Calculated properties

| formula | symmetry | system | experimental value | method | remark | volume [A^3/atom] |
|---|---|---|---|---|---|---|
| InRuNi2C | P4/mmm | - | - | MACE-MPA-0 (machine-learned potential) | - | 12.4 |
| tetragonal LaAu2Li2 intermetallic | I4/mmm | biaxial ε∥ = -1.6%, (001) plane | - | AM05 | - | 20.1 |
| CsCl-type CoGa | - | 10 GPa | CoGa (Pm-3m) at ambient pressure: volume = 11.92 Å³/atom (diffraction) | DFT (PBEsol) | - | 10.9 |
| Co2Pd2Pt3 | Imm2 | - | - | PET-OMat-S (machine-learned potential) | - | 14.4 |
| cubic palladium | Im-3m | - | Pd (Fm-3m): volume = 14.75 Å³/atom (diffraction) | GFN1-xTB (tight binding) | - | 15.8 |
| orthorhombic selenium trioxide | Cmcm | - | SeO3 (P-421c): volume = 15.32 Å³/atom (diffraction) | DFT-LDA | doubtful: it relaxed to a cell whose proportions differ from the given one's by over 8% | 16.9 |
| hexagonal Ti4AlSnC2 (titanium aluminum tin carbide) | P-6m2 | - | - | r2SCAN meta-GGA | - | 14.4 |
| tetragonal Ag8Sn intermetallic | I4/mmm | - | - | GFN1-xTB (tight binding) | - | 18.3 |
| rhombohedral NaLi3Au4Br8 (sodium lithium gold bromide) | R-3m | biaxial ε∥ = +1.2%, (0001) plane | - | vdW-DF2 | - | 31.0 |
| cubic Cs2LiMnCl6 (cesium lithium manganese chloride) | Fm-3m | - | - | r2SCAN meta-GGA | - | 25.9 |
| tetragonal MgPbHg2Te4 (magnesium lead mercury telluride) | I-42m | - | - | DFT-LDA | - | 35.9 |
| monoclinic ordered Si0.5Ge0.5O2 | P21 | - | - | DFT (PBEsol) | - | 14.7 |
| tetragonal Ti4AgAl5 intermetallic | P4/mmm | uniaxial strain ∥ [001]: +0.8% | - | EAM (force field) | - | 17.4 |
| TeO3 | P-421c | at 2 GPa | TeO3 (R-3c) at ambient pressure: volume = 11.27 Å³/atom (diffraction) | PET-MAD-S 1.6+D3(BJ) (machine-learned potential) | - | 11.8 |
| tetragonal Ti2Ru2In intermetallic | P4/mbm | - | - | PET-OMat-S (machine-learned potential) | - | 16.6 |
| cubic CrMn3 intermetallic | Pm-3m | - | - | MEAM (force field) | - | 12.4 |